Q: What does r2SCAN+D3(BJ) give for Au1 F6 N1 O2 [#10] (1 GPa)?
A: The lattice constant a is 4.688 Å, the lattice constant b is 5.482 Å, the lattice constant c is 4.809 Å, the density is 4.801 g/cm³, the mean distance to the nearest neighbour is 1.669 Å and the shortest distance from Au to its first shell of neighbours is 1.905 Å.

Q: What does DFT-r2SCAN give for ordered Sn0.4Si0.4Ge0.2 [#160] (under uniaxial strain of -2.4% in the [0001] direction)?
A: The lattice constant a is 4.222 Å, the lattice constant c is 50.34 Å, the density is 4.696 g/cm³, the mean distance to the nearest neighbour is 2.488 Å, the shortest distance from Ge to its first shell of neighbours is 2.365 Å and the longest distance from Ge to its first shell of neighbours is 2.598 Å.

Q: What does DFT-HSE06 give for In2 O8 Sn1 Te1 [#65] (4 GPa)?
A: The lattice constant a is 6.600 Å, the lattice constant b is 6.884 Å, the lattice constant c is 6.374 Å, the density is 6.927 g/cm³, the mean distance to the nearest neighbour is 1.955 Å and the shortest distance from Sn to its first shell of neighbours is 1.960 Å.

Task: estimate the DFT-r2SCAN result for Cu1 Sr1 [#166].
Answer: lattice constant a 4.288 Å, lattice constant c 23.47 Å, density 4.030 g/cm³ and mean distance to the nearest neighbour 2.830 Å

Task: estimate the DFT-PBEsol result for Ni5 V1 [#65].
Answer: lattice constant a 3.489 Å, lattice constant b 10.38 Å, lattice constant c 3.518 Å, density 8.974 g/cm³, mean distance to the nearest neighbour 2.441 Å and mean distance from V to its 12 nearest neighbours 2.459 Å

Q: What does DFT-r2SCAN give for Sr2MgZn [P4/mmm]?
A: The lattice constant a is 3.937 Å, the lattice constant c is 8.499 Å, the density is 3.340 g/cm³, the mean distance to the nearest neighbour is 3.436 Å, the shortest distance from Sr to its first shell of neighbours is 3.365 Å and the longest distance from Sr to its first shell of neighbours is 3.937 Å.

Q: What does DFT-r2SCAN give for half-Heusler LiZnP?
A: The lattice constant a is 5.702 Å, the density is 3.700 g/cm³, the mean distance to the nearest neighbour is 2.469 Å, the shortest distance from Li to its first shell of neighbours is 2.469 Å and the longest distance from Li to its first shell of neighbours is 2.469 Å.
As measured, LiZnP (F-43m) has a = 5.751 Å (powder, X-ray diffraction).

Task: estimate the DFT-r2SCAN result for In1 Se4 Ta1 [#13].
Answer: lattice constant a 5.970 Å, lattice constant b 7.684 Å, lattice constant c 6.538 Å, density 6.782 g/cm³, mean distance to the nearest neighbour 2.559 Å and β of the conventional cell 92.97 °

Task: estimate the DFT-PBEsol result for Co3 Mo1 [#139].
Answer: lattice constant a 3.557 Å, lattice constant c 7.100 Å, density 10.09 g/cm³, mean distance to the nearest neighbour 2.513 Å and mean distance from Mo to its 12 nearest neighbours 2.513 Å

Q: What does DFT-r2SCAN give for ordered Mg0.4Hg0.2Zn0.4Se [#119]?
A: The lattice constant a is 4.144 Å, the lattice constant c is 29.60 Å, the density is 5.063 g/cm³, the mean distance to the nearest neighbour is 2.519 Å, the shortest distance from Hg to its first shell of neighbours is 2.659 Å and the longest distance from Hg to its first shell of neighbours is 2.659 Å.

Q: What does DFT-r2SCAN give for KCN [Pnma]?
A: The lattice constant a is 10.62 Å, the lattice constant b is 5.061 Å, the lattice constant c is 8.793 Å, the density is 0.915 g/cm³, the mean distance to the nearest neighbour is 1.713 Å and the mean distance from K to its 4 nearest neighbours is 2.839 Å.
In the lab, KCN (cubic, Fm-3m) shows a density of 1.52 g/cm³ (298 K).

Q: What does DFT-r2SCAN give for Ge4 Pb1 Si3 [#160] (biaxially strained by -1.5% in the (0001) plane)?
A: The lattice constant a is 3.978 Å, the lattice constant c is 40.47 Å, the density is 5.227 g/cm³, the mean distance to the nearest neighbour is 2.427 Å, the shortest distance from Si to its first shell of neighbours is 2.372 Å and the longest distance from Si to its first shell of neighbours is 2.427 Å.

Q: What does DFT-PBEsol give for Mn2 Pd1 V3 [#123]?
A: The lattice constant a is 2.782 Å, the lattice constant c is 9.524 Å, the density is 8.315 g/cm³, the mean distance to the nearest neighbour is 2.483 Å and the mean distance from Pd to its 8 nearest neighbours is 2.731 Å.

Task: estimate the DFT-r2SCAN result for In4 N3 Sb1 [#25].
Answer: lattice constant a 3.550 Å, lattice constant b 7.950 Å, lattice constant c 5.414 Å, density 6.772 g/cm³, mean distance to the nearest neighbour 2.265 Å and mean distance from N to its 4 nearest neighbours 2.204 Å

Q: What does DFT-r2SCAN give for HgMg3Te4 [Amm2] (-2% uniaxial strain along [001])?
A: The lattice constant a is 4.643 Å, the lattice constant b is 9.256 Å, the lattice constant c is 12.68 Å, the density is 4.779 g/cm³, the mean distance to the nearest neighbour is 2.799 Å and the shortest distance from Hg to its first shell of neighbours is 2.842 Å.

Task: estimate the r2SCAN+D3(BJ) result for BiSbTe2S [P2/m].
Answer: lattice constant a 7.294 Å, lattice constant b 4.200 Å, lattice constant c 10.36 Å, density 6.651 g/cm³, mean distance to the nearest neighbour 2.951 Å and β of the conventional cell 103.6 °